{"formula": "ZrC", "sg": "R3m", "case": "(11-20) surface, 6.6 Å film", "experiment": "ZrC (Fm-3m): mean surface energy 0.9 J/m²", "xc": "PET-MAD-S 1.6 (machine-learned potential)", "surface energy [J/m2]": 2.43}
{"formula": "Al4C5Hf2", "sg": "R-3m, rhombohedral", "xc": "BLYP", "density of states within about 0.4 eV of the Fermi level [states/eV per atom]": 0.143}
{"formula": "ordered Ta0.5Nb0.5C(11-20) slab", "sg": "P-6m2, hexagonal", "case": "7.4 Å thick", "xc": "PET-OMAD-S (machine-learned potential)", "surface energy [J/m2]": 2.30}
{"formula": "BiSbSe3", "case": "two-dimensional (2D) nanosheet", "xc": "GGA-PBE", "electron affinity [eV]": 5.01}
{"formula": "FeI6Ti", "sg": "R3, rhombohedral", "case": "two-dimensional (2D) nanosheet, N = 2 layers", "xc": "rVV10", "mean distance to the nearest neighbour [Å]": 2.788, "height between the outermost atoms [Å]": 9.827, "mean spacing of the layers [Å]": 6.590}
{"formula": "Zr3N4", "sg": "I41/amd", "case": "neutral Zr vacancy (4-fold site), 28-atom cell", "xc": "LDA", "remark": "doubtful: the moment doesn't fit the electron count, so bands are partly filled on this k-mesh", "net spin moment of the cell [μB]": 2.728, "largest spin moment on one atom [μB]": 0.305}
{"formula": "dimercury sulfate", "sg": "P2/c, monoclinic", "experiment": "formation enthalpy -740 kJ/mol (298.15 K, CODATA evaluation of measurements)", "xc": "GGA-PBEsol", "remark": "doubtful: it includes the strain energy of another functional's geometry", "formation energy [eV/atom]": -1.02}
{"formula": "MoN3TaW", "sg": "P3m1, trigonal", "case": "neutral V_N (next to 3 Ta and 3 W), 24-atom simulation cell", "xc": "GGA-PBE", "density of states within about 0.4 eV of the Fermi level [states/eV per atom]": 0.441}
{"formula": "WMoO6", "sg": "Pmn21", "case": "sheet, 1 layer", "xc": "HSE06@PBE", "calculated smallest direct gap [eV]": 3.849}
{"formula": "FeB-type titanium monosilicide", "experiment": "formation enthalpy -159 kJ/mol", "xc": "r²SCAN", "remark": "doubtful: it includes the strain energy of another functional's geometry", "formation energy [eV/atom]": -0.80}
{"formula": "BaO6SrTa2", "sg": "P4/mmm, tetragonal", "case": "N_O (site 1 of 3), site fraction 1/24", "xc": "GGA-PBEsol", "density of states within about 0.4 eV of the Fermi level [states/eV per atom]": 0.222}
{"formula": "chromium monosilicide(11-20) slab", "sg": "P6_3/mmc, hexagonal", "case": "6.2 Å thick", "experiment": "bulk CrSi (P213): band gap 0 eV (metallic, no gap)", "xc": "LDA", "remark": "doubtful", "calculated band gap [eV]": 0.00}
{"formula": "Ti2VN3", "sg": "I4/mmm", "case": "(001) surface, 12.5 Å film", "xc": "r²SCAN+rVV10", "work function [eV]": 3.13}
{"formula": "Zn2GaAlIn2O8", "sg": "C2/m", "xc": "GGA-PBE", "volume [Å³/atom]": 11.8}
{"formula": "alpha-gallium sesquioxide(0001) slab", "sg": "R-3c, rhombohedral", "case": "4.5 Å thick", "experiment": "Ga2O3 (β): electron affinity 4 eV (bulk)", "xc": "rSCAN", "electron affinity [eV]": 3.78}
{"formula": "FePtNi6", "sg": "Fm-3m", "case": "Au substituting for Pt, 1 in 4", "xc": "GGA-PBEsol", "remark": "doubtful", "net spin moment of the cell [μB]": 26.31}